Computed values

compound; symmetry; system; lab value; functional; remark; result
LaNi2P2; I4/mmm; +2% uniaxial strain along [110]; unstrained LaNi2P2 (I4/mmm): volume = 15.47 Å³/atom (diffraction); SCAN; doubtful: it relaxed to a cell whose proportions differ from the given one's by over 8%; volume 15.8 Å³ per atom
Na2Ba2H3F3; P-4m2; at 6 GPa; -; PBE+D3(BJ); -; theoretical bandgap 3.62 eV
HZO; -; two-dimensional crystal, +2% uniaxial strain in its plane, at right angles to a shortest lattice vector, other dimensions held; -; PET-MAD-S 1.6 (machine-learned potential); -; "energy difference ΔE with respect to the unstrained lattice 6.214 meV atom⁻¹; uniaxial stress as force per unit width (positive for tension) 3.205 N/m"
cadmium tin phosphide; R3m; +0.75% uniaxial strain along [0001]; -; PET-OMAD-S (machine-learned potential); -; volume 25.4 Å³ per atom
In5GaAs6; Pm; -; -; PET-OMAD-S (machine-learned potential); -; bulk modulus B 54 GPa
MnZn; Pm-3m; +2% biaxial strain in the (110) plane; unstrained MnZn (Pm-3m): volume = 14.47 Å³/atom (diffraction); PBEsol; -; volume 13.1 Å³ per atom
In4AsN3; P-43m; +1.5% uniaxial strain along [001], other dimensions held; -; LDA; -; "energy difference ΔE with respect to the unstrained lattice 1.777 meV atom⁻¹; stress along the uniaxial loading direction (positive for tension) 2.133 GPa"
MgZnAsF; P3m1; at 4 GPa; -; HSE06@PBE; -; theoretical bandgap 1.43 eV
Ba2ZrSnO6; Fm-3m; -; -; PBEsol; -; ε_s 28.6
NaLi6BiO6; R-3m; -; -; mBJ; -; effective mass of electrons 0.72 m₀
4H-zinc sulfide; P63mc; +1.6% biaxial strain in the (10-10) plane; unstrained ZnS (phase not stated): hole mass = 0.59 m_e; LDA; -; "hole effective mass (harmonic mean over directions) 0.415 m₀; energy difference ΔE with respect to the unstrained lattice 4.254 meV atom⁻¹; average in-plane stress (σ_xx + σ_yy)/2 (tensile > 0) 2.239 GPa"
TaNbGa6; P4/mmm; +3% biaxial strain in the (001) plane; -; r2SCAN; -; out-of-plane strain ε_⊥ for the (001) orientation -1.290 %
Ga4Te2SeS; P3m1; -1.2% biaxial strain in the (0001) plane; -; PBE+D3(BJ); -; "a-axis length 3.855 angstrom; c 16.20 angstrom; theoretical density 5.139 g cm⁻³; average nearest-neighbor distance 2.485 angstrom; shortest S–neighbor distance in the first coordination shell 2.423 angstrom; distance from S to its farthest first-shell neighbor 2.423 angstrom"
niobium dioxide; I41/amd; at 3 GPa; NbO2 (I41/a) at ambient pressure: volume = 11.71 Å³/atom (diffraction); PBE; -; volume 11.8 Å³ per atom
Ba2CaOsO6; Fm-3m; at 12 GPa; -; TPSS; -; "density of states N(E) averaged over approximately E_F ± 0.2 eV 0.451 states/eV per atom; spin polarization near E_F 80.54 %; maximum local spin moment 1.261 μ_B"
LiPS3; C2/m; -1% uniaxial strain along [010]; -; PBE; -; "distance from P to its farthest first-shell neighbor 2.155 angstrom; average lateral strain 0.287 %"
MgCd5S3Te3; Pm; -; -; PBE; -; volume 30.0 Å³ per atom
TiTaRu2; P4/mmm; -; -; optB88-vdW; -; theoretical bandgap 0.00 eV
CrNbAs2Cl2; P2/m; -; -; PBEsol; -; ⟨d_NN⟩ (Cr site, 6-fold coordination) 2.413 angstrom
AlInN2; P-4m2; -; -; PBE; -; hole effective mass (harmonic mean over directions) 0.329 m₀
LaTi2S4I; P4/mmm; -; -; LDA; -; density of states N(E) averaged over approximately E_F ± 0.2 eV 0.576 states/eV per atom
LiV2O4; P2/m; -; -; r2SCAN; -; net magnetic moment μ 0.43 μ_B/atom
K4SbTaO6; P3; -4.5% uniaxial strain along [0001]; -; PBE; -; volume 17.1 Å³ per atom
GeSiO4; P21; at 4 GPa; -; GLLB-SC; -; effective mass of electrons 0.57 m₀
AlGaN2; P3m1; -; -; PBEsol; -; wavenumber of the lowest-lying optical phonon at the Brillouin zone centre (negative if imaginary) 181.3 1/cm
ZrSiC2; R3m; +4.5% biaxial strain in the (0001) plane, other dimensions held; -; PBE0; -; theoretical bandgap 2.63 eV
NbSi3C4; P3m1; -; -; PBEsol; -; volume 11.3 Å³ per atom
CdMgZn2Te4; Pmm2; +1.5% uniaxial strain along [010]; -; PBE; -; theoretical min. direct gap 1.045 eV
Ga5As4Sb; Cm; -1.5% uniaxial strain along [010]; -; PET-OMat-S (machine-learned potential); -; volume 24.8 Å³ per atom
wurtzite GaN; P63mc; -2% biaxial strain in the (0001) plane; -; PET-MAD-S 1.6 (machine-learned potential); -; wavenumber of the lowest-lying optical phonon at the Brillouin zone centre (negative if imaginary) 139.0 1/cm
MoSeTe; P-6m2; -; -; rVV10; -; effective mass of electrons 0.73 m₀
GeSi5; P3m1; +2% uniaxial strain along [0001]; -; HSE06@PBE; -; theoretical bandgap 1.07 eV